Calculated properties

Task: estimate the r2SCAN+rVV10 result for lead(II) oxide (space group Aem2).
Answer: volume 18.7 Å³ per atom
When PbO (P4/nmm) is measured, the volume is 19.67 Å³/atom (182 K, diffraction).

Q: What does r2SCAN+rVV10 give for SmCuPCl (space group R-3m)?
A: The electron density of states mass is 1.6 m_e, the effective density of conduction states at 300 K is 5.1e+19 per cm³, the distance to the next conduction band is 0.80 eV, the hole mass is 1.9 m_e, the hole density of states mass is 3.3 m_e and the effective density of valence states at 300 K is 1.5e+20 per cm³.

Q: What does r²SCAN give for La3Pt4Ge2 (space group C2/m)?
A: The wavelength (dip in reflectance) is 490 nm and the reflectance (dip in reflectance) is 38 %.

Q: What does r²SCAN give for Sr2Pd9Sn4 (space group P-3m1)?
A: The mean Bader basin volume (Sr) is 19.3 Å³, the mean Bader basin volume (Pd) is 20.7 Å³ and the mean Bader basin volume (Sn) is 20.5 Å³.

Task: estimate the r2SCAN+rVV10 result for CsAgBiCl6 (space group C2).
Answer: calculated band gap 0.69 eV

Task: estimate the r2SCAN+rVV10 result for Rb2CuHgCl6 (space group I4/mmm).
Answer: energy above hull 14 meV/atom, cohesive energy 2.89 eV/atom, density 4.03 g/cm³ and formation energy with spin-orbit coupling -1.447 eV/atom

Task: estimate the HSE result for AgCuHgSiSe4 (space group I-4).
Answer: calculated band gap 0.85 eV

Task: estimate the r²SCAN result for SrPdGa2 (space group Cmcm).
Answer: bulk modulus 57 GPa

Task: estimate the r²SCAN result for IrSbP (space group P21/c).
Answer: bulk modulus 165 GPa

Q: What does r2SCAN+U give for CaMg30FeO32 (space group P4/mmm)?
A: The mean Bader charge (Ca) is 1.48 e, the mean Bader charge (Mg) is 1.74 e, the mean Bader charge (Fe) is 1.39 e and the mean Bader charge (O) is -1.72 e.

Task: estimate the r²SCAN result for CaGe(SO4)3 (space group R3c).
Answer: electrons per atom (filled shells, Ge 4s) 0.6, band centre from the valence band top (filled shells, Ge 4s) -10.24 eV, electrons per atom (filled shells, Ge 4p) 1.1, band centre from the valence band top (filled shells, Ge 4p) -7.43 eV, electrons per atom (filled shells, S 3p) 1.2 and band centre from the valence band top (filled shells, S 3p) -6.17 eV

Q: What does r²SCAN give for Y4Mo2Al3C3 (space group C2/c)?
A: The electrons per atom (filled shells, Y 4d) is 2.1, the electrons per atom (filled shells, Mo 4d) is 5.0, the band centre from the Fermi level (filled shells, Mo 4d) is -2.74 eV, the electrons per atom (filled shells, Al 3p) is 2.2, the band centre from the Fermi level (filled shells, Al 3p) is -2.35 eV and the electrons per atom (filled shells, C 2p) is 3.2.

Q: What does HSE give for C24H24N2O8 (space group P-1)?
A: The calculated band gap is 3.26 eV.

Task: estimate the r2SCAN+rVV10 result for AgMn(IO3)3 (space group P-1).
Answer: hole density of states mass 13 m_e, effective density of valence states at 300 K 1.2e+21 per cm³ and distance to the next valence band of its spin 0.00 eV

Task: estimate the r2SCAN+rVV10 result for Tl5AgBr2Cl4 (space group Amm2).
Answer: electrons per atom (filled shells, Tl 6s) 1.9, band centre from the valence band top (filled shells, Tl 6s) -4.00 eV, electrons per atom (filled shells, Tl 6p) 0.8, electrons per atom (filled shells, Ag 4d) 9.9, band centre from the valence band top (filled shells, Ag 4d) -2.20 eV and electrons per atom (filled shells, Br 4p) 5.4

Task: estimate the r2SCAN+rVV10 result for Ba3AlSb3 (space group Cmce).
Answer: mean Bader basin volume (Ba) 31.2 Å³, mean Bader basin volume (Al) 10.7 Å³ and mean Bader basin volume (Sb) 55.1 Å³